DFT results

Sr2SnHfO6 (No. 123)
functional: DFT-PBEsol
cell volume per atom: 13.6 Å³ per atom

CdTe
functional: DFT (LDA)
Hill shear modulus: 13.82 GPa
aggregate Young's modulus Y (VRH): 37.69 GPa
energy difference ΔE with respect to the wurtzite phase: -3.24 meV per atom
isotropic Poisson ratio (VRH): 0.364
longitudinal wave speed cL in a polycrystal: 3.279 km s⁻¹
expt.: shear modulus 14 GPa (polycrystal, 298 K), Young's modulus 38 GPa (polycrystal, 298 K), Poisson's ratio 0.41 (zincblende), longitudinal speed of sound 3.08 km/s

GeSiO4 (C2), -1.5% uniaxial strain along [001]
functional: PET-OMat-S (machine-learned potential)
cell volume per atom: 16.1 Å³ per atom

Ge9Si (No. 119), +1.2% shear strain between [001] and [100]
functional: DFT-PBEsol
remark: without LO-TO splitting
maximum zone-center phonon frequency (no LO-TO splitting): 389 1/cm

full-Heusler MnPd2Ge
functional: DFT-r2SCAN
mean density of states in a window of roughly ±0.2 eV centred on EF: 0.404 states/eV per atom
avg. Fermi velocity vF: 7.232 10⁵ m/s
near-EF spin polarization: -5.28 %
maximum site-projected spin moment: 4.058 Bohr magnetons

hexagonal WSi2, -3.6% biaxial strain in the (0001) plane
functional: DFT-PBE
remark: without LO-TO splitting
maximum zone-center phonon frequency (no LO-TO splitting): 460 1/cm
expt.: WSi2 (I4/mmm): highest zone-centre phonon 450 cm⁻¹ (film, Raman scattering)

WS2, two-dimensional (2D) nanosheet, +1.6% biaxial strain in its plane
functional: DFT-PBE
VBM depth below vacuum: 5.64 eV

B1 InN, -0.75% biaxial strain in the (001) plane
functional: DFT-PBEsol
cell volume per atom: 12.4 Å³ per atom
expt.: unstrained InN (P63mc): volume 15.39 Å³/atom (diffraction)

Sc3InN4 (No. 11)
functional: DFT-r2SCAN
cell volume per atom: 11.8 Å³ per atom

Nb3WO8 (No. 12)
functional: DFT-r2SCAN
heat of formation: -2.55 eV atom⁻¹

Li2TaNbO6 (No. 83)
functional: DFT-PBE
lattice constant a: 5.420 angstrom
c: 3.940 angstrom
ρ: 5.506 g/cc
average nearest-neighbor distance: 2.064 angstrom
d_min(Ta–first shell): 1.970 angstrom
distance from tantalum to the furthest atom in its first coordination sphere: 1.995 angstrom

YScIn2N4 (No. 8), +1.5% shear strain between [001] and [010]
functional: optB88-vdW
calculated smallest valence-to-conduction band gap at the same k-point: 0.984 eV

Ir
functional: AM05
bulk modulus: 395 GPa
expt.: bulk modulus 364 GPa

WSeO6 (P6/mmm)
functional: TPSS
mean density of states in a window of roughly ±0.4 eV centred on EF: 0.190 states/eV per atom

cubic SrTiO3
functional: DFT-PBE
one-third of the trace of the high-frequency dielectric tensor: 6.216
static refractive index n(0) averaged over directions: 2.493
signed birefringence (nε − nω): 0.000
expt.: electronic permittivity 6.1 (refractive index squared), refractive index 2.38 (cubic perovskite, single crystal, n0); SrTiO3 (phase not stated): size of the birefringence 0.0024 (single crystal, fully 18O-substituted, approximate low-temperature maximum, under 1.40 kV/cm along [110], rotating analyzer)

CdMnS2 (Cm), -2.4% uniaxial strain along [010]
functional: DFT-PBEsol
magnetization M: 0.00 μB/atom

Ga2AlN3 (No. 146)
functional: HSE06@PBE
calculated energy band gap: 3.68 eV
expt.: Ga2AlN3 (alloy, P63mc): band gap 4.09 eV (film, photoluminescence peak)

delafossite CuRhO2, +2.4% biaxial strain in the (0001) plane
functional: DFT-PBE
cell volume per atom: 12.4 Å³ per atom
expt.: unstrained CuRhO2 (R-3m): volume 11.71 Å³/atom (diffraction)

AlB2N3 (No. 193)
functional: GW (G0W0 from PBE)
calculated energy band gap: 4.49 eV

NiAuCuAl (F-43m)
functional: EAM (force field)
elastic constant C11: 79.90 GPa
elastic constant C12: 95.36 GPa
elastic constant C44: 52.92 GPa

Co2PtCu4 (No. 160), -3.6% biaxial strain in the (0001) plane, other dimensions held
functional: MACE-MPA-0 (machine-learned potential)
E_strained − E_unstrained: 45.82 meV per atom
direction-averaged in-plane stress σip (positive for tension): -18.24 GPa

HgBiO2 (No. 99)
functional: rVV10
remark: doubtful: it relaxed to a cell whose proportions differ from the given one's by over 8%
cell volume per atom: 18.7 Å³ per atom

delta-TiH2 (No. 225)
functional: DFT-PBE
cell volume per atom: 7.2 Å³ per atom
expt.: volume 7.25 Å³/atom (diffraction)

ZrPtSSe3 (No. 156)
functional: DFT-r2SCAN
remark: doubtful: it includes the strain energy of another functional's geometry
heat of formation: -1.05 eV atom⁻¹